Within PBE, Ca2CrMoO8 [I-4m2] (remark: doubtful) is found to have a hole mass (harmonic mean over directions) of 8.293 m_e.
Within r²SCAN+SOC, wurtzite Si0.5Ge0.5 (remark: doubtful: it includes the strain energy of another functional's geometry) is found to have a formation energy of 0.04 eV/atom.
Within PBE, CdCuO4Zn2 [Pm] (remark: doubtful: the cell isn't fully relaxed) is found to have a density of states within about 0.2 eV of the Fermi level of 0.672 states/eV per atom and a largest spin moment on one atom of 0.001 μB.
As measured, unstrained HfO2 (P21/c) has a volume of 11.53 Å³/atom (diffraction). Within MACE-MPA-0+D3(BJ) (machine-learned potential), HfO2 [P42/nmc] (-2.4% uniaxial strain along [001]) is found to have a volume of 10.8 Å³/atom.
Within rev-vdW-DF2, Ge2Sc2Te5 [P-3m1] (uniaxial [1-100] strain of +1%) is found to have an energy relative to the unstrained cell of 0.557 meV/atom and a uniaxial stress, positive in tension of 0.654 GPa.
In the lab, CdTe (F-43m) shows a band gap of 1.47 eV (direct). Within HSE06, zinc-blende CdTe [F-43m] is found to have a theoretical smallest direct gap of 1.601 eV.
When unstrained SrTe (Fm-3m) is measured, the smallest direct gap is 3.6 eV (optical spectroscopy). Within GW (G₀W₀@PBE), rock-salt strontium telluride (uniaxial [111] strain of +2%) is found to have a theoretical band gap of 2.88 eV.
Within PBEsol, Li2Sr2CTe [Pmn21] (+0.8% uniaxial strain along [100]) is found to have a mean electron effective mass of 0.20 m_e.
AuAlBr4 [R-3m] was studied in LDA, where its volume equals 23.7 Å³/atom.
An ultrathin sheet of Ge3O9Sb2 (in-plane uniaxial ε = +0.5%, ⊥ shortest lattice translation) was studied in PBE0@PBE, where its theoretical band gap equals 6.33 eV.
Within rigid-ion Morse (force field), ordered Sn0.5Si0.5O2 [Cc] (uniaxial [010] strain of +2.4%) (remark: doubtful: it relaxed to a cell whose proportions differ from the given one's by over 8%) is found to have a volume of 16.9 Å³/atom.
Within PET-OMat-S (machine-learned potential), ordered PbS0.6Te0.4 [I-4m2] is found to have a formation energy of -0.33 eV/atom.
ordered Hf0.25Zr0.75O2 [P-4m2] was studied in PBE, where its lattice constant a equals 3.614 Å, its lattice constant c equals 10.54 Å, its density equals 7.001 g/cm³, its mean distance to the nearest neighbour equals 2.076 Å, its shortest distance from Hf to its first shell of neighbours equals 2.068 Å and its longest distance from Hf to its first shell of neighbours equals 2.068 Å.
Within PET-OMAD-S (machine-learned potential), BKN2Na2 [I4/mmm] is found to have a volume of 15.2 Å³/atom.
HfPtS2Se2 [P2/m] was studied in MACE-MPA-0+D3(BJ) (machine-learned potential) (remark: without LO-TO splitting), where its highest zone-center phonon frequency equals 305 cm-1.
CsSnClIBr [P4/mmm] was studied in r2SCAN, where its mean electron effective mass equals 0.10 m_e.